In experiments on unstrained CuI (F-43m), the hole mass is 1.4 m_e (from emission band temperature shift, exciton-electron collision emission). rSCAN predicts that γ-copper monoiodide in F-43m (+2% (111) biaxial strain) has a harmonic average of the effective mass of holes over crystal directions of 0.657 m₀. HSE03 gives TiSnS4 in I-4 (-3% uniaxial strain along [001]) a calculated band gap of 1.67 eV. In experiments on unstrained SiO2 (P3121), the volume is 12.62 Å³/atom (diffraction). optB88-vdW predicts that silicon(IV) oxide in C2 (under uniaxial strain of -2% in the [010] direction) has a volume per atom of 16.9 Å³/atom. DFT (PBE) predicts that the hafnium vanadium oxide HfVO4 in R-3m has a volume per atom of 9.9 Å³/atom. DFT (PBEsol) predicts that the magnesium osmium nitride Mg4OsN4 in P-43m has a formation energy from the elements of 0.09 eV atom⁻¹. MACE-MPA-0 (machine-learned potential) predicts that CuPt-ordered Ga0.5Al0.5As (under uniaxial strain of -3% in the [0001] direction) has a lowest optical-branch frequency at the BZ center (negative for an imaginary mode) of 69.77 1/cm. DFT (PBE) predicts that ordered Si0.5Sn0.5 in Cm (+2% biaxial strain parallel to (001), zero out-of-plane strain) has a calculated band gap of 0.00 eV. MACE-MPA-0 (machine-learned potential) gives C11b moly disilicide (+0.75% (110) biaxial strain) an E_strain of 2.665 meV/atom and an average of the two in-plane principal stresses (tension taken as positive) of 4.140 GPa. DFT (r2SCAN) predicts that the barium strontium hafnium oxide BaSrHf2O6 in P4/mmm (+2% uniaxial deformation along [110], cell otherwise fixed) has a harmonic average of the effective mass of holes over crystal directions of 1.284 m₀, an E_strain of 5.143 meV/atom and a uniaxial normal stress (compression negative) of 6.090 GPa. DFT (PBE) gives CGa2O in P-6m2 an average DOS within approximately ±0.2 eV of the Fermi level of 0.083 states/eV per atom. DFT (PBE) predicts that AlAsBSb in P3m1 has a crystal density of 4.625 g/cm^3, an average nearest-neighbor distance of 2.254 angstrom, an a-axis length of 3.859 angstrom, a unit-cell parameter c of 6.527 angstrom and a mean B-site bond distance (CN = 4) of 2.295 angstrom. PBE+U gives CoO3Sb in R3 a volume per atom of 12.2 Å³/atom. DFT (PBEsol) gives O7ScSi2Y in C2 a conduction-band effective mass of 1.83 m₀. DFT (PBEsol) predicts that ordered Ga0.5Al0.5P in R3m (at 3 GPa) (remark: doubtful: the k-points may have missed a band edge, or a crossing of bands) has a conduction-band effective mass of 0.38 m₀. DFT (PBE) gives La2ScAlO6 in P4/mmm a conduction-band effective mass of 0.64 m₀. As measured, ZnTe (F-43m) has a band gap of 2.2 eV (cubic, 298 K). DFT (PBE) predicts that zinc telluride in F-43m has a calculated minimum direct band gap of 1.105 eV.